1. AlBCS (P3m1): rev-vdW-DF2 mean atomic volume 12.1 A^3/atom
2. Hf₂TiSnS₈, free-standing 2D crystal, +0.5% uniaxial strain in its plane, at right angles to a shortest lattice vector: PBEsol a-axis lattice constant 3.548 Å, b-axis lattice constant 12.44 Å, ⟨dNN⟩ 2.480 Å, geometric thickness (center to center of the outermost atoms) 3.100 Å, d_min(S–first shell) 2.375 Å, longest S–neighbour distance in the first coordination sphere 2.634 Å
3. CoRhNiAl₃ (P4mm), on the lattice of IrRhNiAl3: LDA density of states within about 0.2 eV of the Fermi energy 0.533 states/eV per atom, DOS spin polarization near EF 5.22 %, maximum site-projected spin moment 0.349 μB
4. cubic CdTe (F4̄3m), +1% biaxial strain in the (111) plane: r²SCAN mean atomic volume 35.7 A^3/atom; vs experimental value: unstrained CdTe (F-43m): volume 34.01 Å³/atom (diffraction)
5. calcite-type InBO₃, -1.5% biaxial strain in the (0001) plane, other dimensions held: PBEsol elastic strain energy 7.618 meV atom⁻¹, average of the two in-plane principal stresses (tension taken as positive) -7.420 GPa
6. ZnI₂O₆ (P2₁), +1.5% biaxial strain in the (001) plane, other dimensions held: PBE0@PBE (remark: doubtful: the k-points may have missed a band edge, or a crossing of bands) calculated band-gap energy 5.61 eV; vs experimental value: unstrained ZnI2O6 (P21): optical gap 3.9 eV (at room temperature, by optical absorption)
7. monoclinic KO₃Cl (P2₁/m): HSE06 calculated band-gap energy 7.18 eV; vs experimental value: band gap 8.0 eV (reflection and photoemission yield spectra)
8. alarsite (AlAsO₄): HSE06@PBE calculated band-gap energy 5.89 eV
9. NaPdNi₂Sb₂ (Cmmm): PBE mean atomic volume 19.2 A^3/atom
10. HfSSe, free-standing 2D crystal, +2.4% biaxial strain in its plane: PET-OMat-S (machine-learned potential) elastic strain energy 12.28 meV atom⁻¹, mean in-plane 2D stress (positive = tensile) 1.944 N/m
11. pyrite TiO₂: PBE mean atomic volume 9.8 A^3/atom; vs experimental value: TiO2 (P42/mnm): volume 10.38 Å³/atom (diffraction)
12. Ge5Si3 (P3m1): GFN1-xTB (tight binding) mean atomic volume 23.4 A^3/atom
13. h-BN (P63/mmc), +1.6% uniaxial strain along [11-20]: non-SCC DFTB+LJ (tight binding) calculated minimum vertical band gap 3.386 eV; vs experimental value: BN (hexagonal (layered), P63/mmc): smallest direct gap 6.42 eV (film, 300 K, photocurrent excitation spectroscopy)
14. GeBiSb₃Te₇ (P3m1): PBEsol calculated band-gap energy 0.20 eV
15. TaW₃Ag (Cm): r²SCAN d_min(Ag–first shell) 2.717 Å, longest Ag–neighbour distance in the first coordination sphere 3.237 Å
16. Zr₂SiGe (Pmn2₁): PBE density of states within about 0.2 eV of the Fermi energy 0.236 states/eV per atom
17. Rb₄Ca₃CdCl₁₂ (Im3̄m), -0.75% uniaxial strain along [001]: PBEsol (remark: doubtful) directional harmonic mean hole mass ⟨1/mh*⟩⁻¹ 1.514 m₀
18. Sb₂Se₃, free-standing 2D crystal: r²SCAN+D3(BJ) ionization energy 5.44 eV
19. Ruddlesden-Popper K₃Mn₂F₇: PBE+U magnetic moment per atom 0.00 Bohr magnetons per atom
20. BaCaTi₂O₆ (Fm3̄m), +2% biaxial strain in the (110) plane: HSEsol calculated band-gap energy 3.10 eV
21. PtCu (P6̄m2): PBE ρ0λ within the basal plane 6.887 10⁻¹⁶ Ω m², ρλ along the c-axis 13.29 10⁻¹⁶ Ω m²
22. ZrN (P63/mmc), +0.75% biaxial strain in the (10-10) plane: revPBE density of states within about 0.2 eV of the Fermi energy 0.285 states/eV per atom
23. SrPbDySbO₆ (F4̄3m): PBE calculated band-gap energy 0.00 eV
24. Nb₅Si₃ (I4/mcm), +2% biaxial strain in the (001) plane: PBEsol calculated band-gap energy 0.00 eV; vs experimental value: unstrained Nb5Si3 (I4/mcm): band gap 0 eV (metallic, no gap)
25. trigonal Se (P3121), +1% uniaxial strain along [11-20]: MACE-MPA-0+D3(BJ) (machine-learned potential) elastic strain energy 0.112 meV atom⁻¹, uniaxial stress (+ tensile, − compressive) 0.130 GPa
26. Hf₂AgCd (P4mm), -1.5% biaxial strain in the (001) plane: PET-OMAD-S (machine-learned potential) mean atomic volume 19.6 A^3/atom
27. Sr₂TiSnO₆ (P4/mmm): GW (G₀W₀@PBE) calculated band-gap energy 4.64 eV
28. HfZrGe₂O₈ (P422), +2.4% biaxial strain in the (001) plane: PET-OMAD-S (machine-learned potential) elastic strain energy 14.90 meV atom⁻¹, average of the two in-plane principal stresses (tension taken as positive) 9.523 GPa
29. AcH₂ (Fm3̄m), -1.5% uniaxial strain along [111]: SevenNet-l3i5 (machine-learned potential) lowest zone-center optical phonon frequency (negative if imaginary) 710.5 cm^-1
30. Hg6STe5 (Cm): PBE ρ 7.369 g/cm^3, ⟨dNN⟩ 2.786 Å, a-axis lattice constant 17.14 Å, b-axis lattice constant 4.637 Å, cell length c 11.04 Å, conventional unit-cell parameter β 105.8 deg
31. HfZr₃Si₂Ge₂ (Pm): optB86b-vdW mean atomic volume 18.1 A^3/atom
32. Ca₂TiNiO₆ (P4/mmm): PET-OMat-S (machine-learned potential) B0 138 GPa